First-principles data

crystal & symmetry & system & method & remark & result & experiment \\
\hline
Cu3GeTe2 & P63/mmc & - & vdW-DF3-opt2 & - & cell volume per atom 20 A^3/atom & - \\
rhombohedral LaNi2TaO6 & #146 & - & r2SCAN & - & ΔH_f -2.5 eV per atom & - \\
orthorhombic MgNi2Si2 & #63 & - & PBEsol & - & ΔH_f -0.5 eV per atom & - \\
orthorhombic Nb3PbC & #63 & - & PET-OMat-S (machine-learned potential) & - & min. optical phonon freq. at Γ (imag. as negative) 69.45 cm⁻¹ & - \\
trigonal InSb5Te9 & #156 & - & HSEsol & - & theoretical E_gap 0.2 eV & - \\
triclinic C5H16N2O10P2 & #2 & at a pressure of 1 GPa & CHGNet 0.3.0+D3(BJ) (machine-learned potential) & - & cell volume per atom 8 A^3/atom & C5H16N2O10P2 (P-1) at ambient pressure: volume 8.76 Å³/atom (193 K, diffraction) \\
orthorhombic Hf4ZrSnN8 & #38 & - & HSE06 & - & theoretical E_gap 1.0 eV & - \\
hexagonal HfPd6Ge6 & #191 & - & PET-OMat-S (machine-learned potential) & - & ΔH_f -0.4 eV per atom & - \\
MnPd6In & P4/mmm & - & PBEsol+DMFT & - & largest screened d-shell local moment in the paramagnetic phase 4.055 μ_B; maximum instantaneous local moment of a d shell 4.145 μ_B & - \\
trigonal ordered In0.5Al0.5As & #156 & - & SevenNet-0 (machine-learned potential) & - & cell volume per atom 27 A^3/atom & - \\
Li6PO5Br & F-43m & +0.5% biaxial strain in the (001) plane & PBEsol & - & theoretical E_gap 5.3 eV & - \\
tetragonal Ag2AlGaSe4 & #82 & - & PET-MAD-S 1.6+D3(BJ) (machine-learned potential) & - & VRH shear modulus G 17.02 GPa; aggregate Young's modulus Y (VRH) 46.40 GPa; elastic modulus C11 75.05 GPa; elastic modulus C12 50.77 GPa; elastic modulus C13 48.78 GPa; elastic modulus C33 63.88 GPa & - \\
tetragonal Fe2NiAl3 & #123 & - & PET-OMat-S (machine-learned potential) & - & min. optical phonon freq. at Γ (imag. as negative) 162.3 cm⁻¹ & - \\
hexagonal UFeSn & #189 & - & LDA & doubtful & electronic DOS in a window of about ±0.2 eV centered on the Fermi energy 1.597 states/eV per atom; DOS spin polarization near E_F 75.92 %; highest spin moment of any atom 1.431 μ_B & - \\
monoclinic CrTe3 & #11 & - & optB88-vdW & - & electronic DOS in a window of about ±0.2 eV centered on the Fermi energy 0.461 states/eV per atom; DOS spin polarization near E_F 17.56 %; highest spin moment of any atom 2.468 μ_B & - \\
monoclinic SrP & #12 & - & HSE06 & - & theoretical E_gap 0.0 eV & - \\